DFT results

Crystal & Space group & Method & Remark & Magnetic moment [μB per atom] & measured \\
\hline
Bi2Sc4N3 & P-3m1 & DFT-r2SCAN & - & 0.0 & - \\
Lu$_{6}$Zr$_{21}$C$_{26}$ & I4mm, #107 & DFT-r2SCAN & - & 0.0 & - \\
rhodium(III) sulfate & R$\bar{3}$, #148 & r²SCAN+rVV10 & - & 0.0 & - \\
CsRbK$_{2}$HfO$_{4}$ & Ima2, #46 & r²SCAN+rVV10 & - & 0.0 & - \\
Sc$_{2}$CF$_{2}$ & P$\bar{3}$m1, #164 & DFT-r2SCAN & - & 0.0 & - \\
double perovskite LiSr$_{2}$ReO$_{6}$ & I4/m, #87 & DFT-r2SCAN & - & 0.0 & - \\
Zr$_{2}$NbCN$_{2}$ & I4/mmm, #139 & DFT-r2SCAN & - & 0.0 & - \\
HfZn$_{16}$ & Cmcm, #63 & DFT-r2SCAN & - & 0.0 & - \\
Ho$_{5}$Pt$_{4}$ & Pnma, #62 & DFT-r2SCAN & 4f moments left out & 0.0 & - \\
CaGd$_{3}$Y$_{4}$N$_{8}$ & I4/mmm, #139 & DFT-r2SCAN & - & 1.3 & - \\
CaGeN$_{2}$ & I$\bar{4}$2d, #122 & DFT-HSE06 & - & 0.0 & - \\
Co3B & I4/mcm & DFT-r2SCAN & - & 1.1 & Co3B (Pnma): net moment 0.825 μB/atom (at a low temperature, on a bulk sample) \\
Zn$_{3}$SeO$_{6}$ & R$\bar{3}$, #148 & r²SCAN+rVV10 & - & 0.0 & - \\
RhPdZnIn & F$\bar{4}$3m, #216 & r²SCAN+rVV10 & - & 0.0 & - \\
Hf$_{32}$C$_{31}$ & Pm$\bar{3}$m, #221 & DFT-r2SCAN & - & 0.0 & - \\
Cu$_{2}$SiO$_{3}$ & P6$_{3}$/mmc, #194 & DFT-HSE06 & - & 0.0 & - \\